DFT results

PBEsol run on Zn2Hg4Se5Te in P3m1 (remark: without LO-TO splitting) finished: highest optical phonon frequency at Γ = 214 cm⁻¹
r2SCAN run on K2PI5 in I4mm (remark: without LO-TO splitting) finished: highest optical phonon frequency at Γ = 337 cm⁻¹
HSE06 run on IrPdO4 in Cmmm, +0.75% biaxial strain in the (001) plane (remark: without LO-TO splitting) finished: highest optical phonon frequency at Γ = 741 cm⁻¹
BEEF-vdW run on TiAuNiAl in F-43m, no. 216 (remark: without LO-TO splitting) finished: highest optical phonon frequency at Γ = 257 cm⁻¹
HSE06 run on CsLiSnBr4Cl2 in C2 (remark: without LO-TO splitting) finished: highest optical phonon frequency at Γ = 291 cm⁻¹
PET-OMAD-S (machine-learned potential) run on SrCaAgBi in F-43m (remark: without LO-TO splitting) finished: highest optical phonon frequency at Γ = 145 cm⁻¹
PBEsol run on In2Ti2O7 in C2/m, no. 12, -2% biaxial strain in the (001) plane (remark: without LO-TO splitting) finished: highest optical phonon frequency at Γ = 889 cm⁻¹
PBEsol run on SrAg2GaIn in Imm2, no. 44 (remark: without LO-TO splitting) finished: highest optical phonon frequency at Γ = 194 cm⁻¹
HSE06+D3(BJ) run on 1T-PdSe2 in P-3m1, no. 164 (remark: without LO-TO splitting) finished: highest optical phonon frequency at Γ = 251 cm⁻¹; vs lab value: PdSe2 (orthorhombic puckered pentagonal layered, Pbca): highest zone-centre phonon = 271.5 cm⁻¹ (300 K, Raman)
PBEsol run on Cd3BeS3Te in R3m, no. 160 (remark: without LO-TO splitting) finished: highest optical phonon frequency at Γ = 464 cm⁻¹
PBEsol run on CoBiS in Pmn21, no. 31 (remark: without LO-TO splitting) finished: highest optical phonon frequency at Γ = 345 cm⁻¹
HSE06 run on CaLa2Cd3 in P4/mmm, no. 123 (remark: without LO-TO splitting) finished: highest optical phonon frequency at Γ = 151 cm⁻¹
r2SCAN run on Sc2RuNi in P4/mmm, no. 123 (remark: without LO-TO splitting) finished: highest optical phonon frequency at Γ = 318 cm⁻¹
PBEsol run on Sc4NS3 in Cmmm, no. 65 (remark: without LO-TO splitting) finished: highest optical phonon frequency at Γ = 422 cm⁻¹
PBEsol run on AlGaV2O8 in C2/m, no. 12 (remark: without LO-TO splitting) finished: highest optical phonon frequency at Γ = 963 cm⁻¹
r2SCAN run on Rb3Br2Cl in Cmcm, no. 63, on the lattice of Cs3Br2Cl (remark: without LO-TO splitting) finished: highest optical phonon frequency at Γ = 90 cm⁻¹
SevenNet-l3i5 (machine-learned potential) run on Sr2Cu2SSeF2 in P4mm, no. 99 (remark: without LO-TO splitting) finished: highest optical phonon frequency at Γ = 293 cm⁻¹
PBEsol run on V2MoO8 in Cmm2, no. 35, -2% biaxial strain in the (001) plane (remark: without LO-TO splitting) finished: highest optical phonon frequency at Γ = 1016 cm⁻¹
GAM run on W in P6/mmm, no. 191 (remark: without LO-TO splitting) finished: highest optical phonon frequency at Γ = 192 cm⁻¹
PBEsol run on Cd2SnPbGe2P2As2 in P1, -1.6% biaxial strain in the (100) plane (remark: without LO-TO splitting) finished: highest optical phonon frequency at Γ = 312 cm⁻¹
vdW-DF2 run on CsHSe in I4mm, no. 107 (remark: without LO-TO splitting) finished: highest optical phonon frequency at Γ = 2270 cm⁻¹
r2SCAN run on In3Al2GaSb6 in P31m, no. 157 (remark: without LO-TO splitting) finished: highest optical phonon frequency at Γ = 302 cm⁻¹
SevenNet-0+D3(BJ) (machine-learned potential) run on Lu4S3O4 in Amm2, no. 38 (remark: without LO-TO splitting) finished: highest optical phonon frequency at Γ = 581 cm⁻¹
optPBE-vdW run on AgIn2PSe2 in I-4m2, no. 119, -1% biaxial strain in the (001) plane (remark: without LO-TO splitting) finished: highest optical phonon frequency at Γ = 297 cm⁻¹